Calculated properties

crystal & symmetry & system & theory & remark & result & measured \\
\hline
rhombohedral Ir$_4$As$_4$Se$_3$S & R3 & - & GGA-PBEsol & - & Debye temperature from elastic constants 406.0 K & - \\
hexagonal Cs$_3$AgTe & P6$_3$/m & - & SevenNet-0 (machine-learned potential) & - & softest optical mode frequency at q = 0 (negative if unstable) 21.71 cm^-1 & - \\
triclinic Zr$_2$TaNb$_5$O$_{12}$ & P1 & - & GGA-PBEsol & - & atomic volume 14 A^3/atom & - \\
Pb5SSe4 & I4/mmm & - & SCAN & - & hole eff. mass (directional harmonic avg.) 0.128 m_0 & - \\
3R-NbSe$_2$ & - & - & r2SCAN+D3(BJ) & without LO-TO splitting & highest optical phonon frequency at Γ 284 cm^-1 & - \\
trigonal ZrNb$_3$C$_2$P$_2$ & P3m1 & - & HSE & - & computed band-gap energy 0.0 eV & - \\
hexagonal Ni$_2$InSb & P$\bar{6}$m2 & - & HSE & - & computed band-gap energy 0.0 eV & - \\
α-Ti & P6$_3$/mmc & - & LDA (VWN) & - & computed band-gap energy 0.0 eV & band gap 0 eV (a metal, no gap) \\
α-TiPd & - & +2.4% equibiaxial strain in (100) & r²SCAN & - & longest center-to-vertex distance in the Pd coordination polyhedron 2.964 Å; ε$_⊥$ (normal to the (100) plane) -2.278 % & - \\
orthorhombic AgNbWAl$_9$ & Fmm2 & - & GGA-PBEsol & - & density of states within about 0.4 eV of the Fermi energy 0.356 states/eV per atom & - \\
Nb2WCN2 & Amm2 & +4.5% shear strain between [010] and [001] & r²SCAN & - & softest optical mode frequency at q = 0 (negative if unstable) 157.9 cm^-1 & - \\
orthorhombic BiSbIn$_2$O$_6$ & Pmn2$_1$ & - & GGA-PBEsol & - & ΔE$_f$ -1.4 eV/atom & - \\
tetragonal KAlSe$_2$ & I4/mcm & - & GW (G0W0@HSE06) & - & computed minimum vertical band gap 4.761 eV & - \\
tetragonal BeCN$_2$ & I$\bar{4}$m2 & +2% [001] uniaxial strain, lateral dimensions fixed & PET-OMat-S (machine-learned potential) & - & softest optical mode frequency at q = 0 (negative if unstable) 350.1 cm^-1 & - \\
SnSiO4 & I-4 & +4.5% biaxial strain in the (001) plane & GAM & - & energy relative to the unstrained structure 5.783 meV/atom; mean in-plane stress σ$_∥$ (positive = tensile) 1.368 GPa & - \\
Ti2Si3C5 & R3m & - & GGA-PBEsol & - & ε$_s$ 18 & - \\